* Hf5Ge3N(10-10) slab [P63/mcm, #193]: r²SCAN work function 4.34 eV
* Sc2PS(10-14) slab [R-3m, #166]: GGA-PBEsol work function 3.38 eV
* MnNi4Be3 [P4/mmm], (111) surface: r²SCAN work function 4.67 eV
* CoFe5B2(210) slab [Pmn21, #31]: r²SCAN work function 4.23 eV
* MoVSc2C4(01-18) slab [R-3m, #166]: r²SCAN work function 4.01 eV
* Al2HfSi(112) slab [I4/mmm, #139]: r²SCAN work function 4.28 eV
* Sr14Ge11N6 [Pmmn], (012) surface: r2SCAN+rVV10 work function 2.85 eV
* PtSn4 [Ccce], (010) surface: r²SCAN work function 4.20 eV [experiment: PtSn4 (orthorhombic PtSn4, Ccce): work function = 4.7 eV (film, (010) face, photoemission secondary electron cut-off)]